First-principles data

Formula	Space group	Theory	Remark	Result	experiment
Np2Pt2In	P4/mbm	r²SCAN	-	calculated density 14.28 g/cm^3; energy above the lowest-energy combination of other phases 40 meV per atom; E_coh 5.43 eV per atom; total DOS at the Fermi energy 0.91 per eV per atom	-
RbCaCl3	R-3	r²SCAN	-	clamped-ion permittivity ε∞ computed with the r2SCAN functional 2.39	-
PtCrO4	Cmmm	r2SCAN+U	-	calculated density 8.39 g/cm^3; energy above the lowest-energy combination of other phases 5 meV per atom; total DOS at the Fermi energy 0.36 per eV per atom	-
Gd6S11	P2	GGA-PBE	-	ΔHf -1.8 eV per atom	-
KAuSb	Cmcm	r²SCAN	-	magnetic moment 0.0 μB per atom	-
ScGa5(BO3)6	P-1	r²SCAN	-	volume per atom 9 Å3/atom	-
CsBaSbSe4	P21/m	GGA-PBE	-	volume per atom 39 Å3/atom	-
Cs2AgScI6	Fm-3m	r2SCAN+rVV10	-	magnetic moment 0.0 μB per atom	-
Ba5Bi2O9Cl2	R-3m	r²SCAN	-	magnetic moment 0.0 μB per atom	-
BaMn2SbAs	I4mm	r²SCAN	-	ΔHf -0.9 eV per atom	-
Nb	P6/mmm	GGA-PBE	-	calculated density 8.23 g/cm^3; E_coh 6.81 eV per atom; total DOS at the Fermi energy 1.23 per eV per atom	Nb (Im-3m): cohesive energy = 7.57 eV per atom; Nb (bcc, Im-3m): density = 8.58 g/cm³ (293 K, X-ray diffraction)
Be2Ni3F13	P-1	r2SCAN+U	the magnetic order is undecided	largest site-resolved magnetic moment 1.02 μB; saturation magnetic polarisation Js 0.17 T; energetic preference for ferromagnetism over the lowest-lying alternative ordering 0.0 meV per magnetic atom	-
CsVBr3	P63/mmc	r2SCAN+U+rVV10	-	largest site-resolved magnetic moment 2.54 μB; saturation magnetic polarisation Js 0.00 T; energetic preference for ferromagnetism over the lowest-lying alternative ordering -90 meV per magnetic atom	ordered moment = 1.87 μB (for V, at a low temperature, by neutron scattering)
MnOF	P41212	HSE	-	largest site-resolved magnetic moment 3.33 μB; saturation magnetic polarisation Js 0.00 T; energetic preference for ferromagnetism over the lowest-lying alternative ordering -5 meV per magnetic atom	-
MnWBr5	C2221	r2SCAN+U+rVV10	-	calculated density 5.17 g/cm^3; energy above the lowest-energy combination of other phases 69 meV per atom	-
TiNi	P31m	r²SCAN	-	ΔHf -0.4 eV per atom	TiNi (phase not stated): formation enthalpy = -67.8 kJ/mol (298 K)